Q: What does diffusion Monte Carlo on cohesion (with LDA's fixed nodes) give for MgSc₂S₄ (magnesium scandium sulfide) (#227)?
A: The cohesive energy E_coh from diffusion quantum Monte Carlo is 5.06 eV per atom.

Q: What does DFT (r2SCAN) give for Tb5GeSi2 (I4/mcm) (no spin)?
A: The volumetric mass density is 7.86 g/cm³ and the electronic density of states at the Fermi level N(EF) is 1.165 per eV per atom.

Task: estimate the DFT (r2SCAN) result for KLaTe₂ (#166).
Answer: volume 39 Å3/atom
When KLaTe2 (R-3m) is measured, the volume is 38.36 Å³/atom (diffraction).

Task: estimate the DFT (r2SCAN) result for Chevrel-phase NaMo₆Se₈.
Answer: magnetic moment 0.0 μB per atom

Task: estimate the DD-r2SCANH with spin-orbit coupling result for Sr₆Y₂Ga₄O₁₅ (#13).
Answer: difference between the lowest direct and fundamental band gaps (E_dir − Eg) in DD-r2SCANH 0.00 eV

Q: What does DFT (r2SCAN) give for the Zr₅Bi (131) surface (#65)?
A: The surface energy is 1.3 J/m2.

Q: What does DFT (r2SCAN) give for the (112) surface of Na2MnSnS4 (I-4) (remark: may be polar)?
A: The surface energy is 0.6 J/m2.

Q: What does DFT (r2SCAN) give for the FeRh₆B₃ (010) surface (#36)?
A: The surface energy is 2.2 J/m2.

Q: What does DFT (r2SCAN) give for La2B4O9 (P-1)?
A: The modulus of rigidity (G) is 75 GPa and the modulus of elasticity is 192 GPa.

Q: What does DFT (r2SCAN) give for Ni₃B (trinickel boride) (#62)?
A: The E_f is -0.2 eV per atom.
Experiment gives Ni3B (Pnma) a formation enthalpy of -88.9 kJ/mol (orthorhombic, 298 K).

Task: estimate the DFT (r2SCAN) result for Li3Rh2Sn3 (R3m).
Answer: E_f -0.5 eV per atom

Task: estimate the HSE06, with r2SCAN's spin-orbit correction result for corundum-type indium oxide (light: lamp, lifetime: 1, gap: HSE06, bands: semilocal).
Answer: calculated band-gap energy (Eg) in the PV cell 2.79 eV
As measured, it has an optical gap of 3.7 eV (corundum (α)).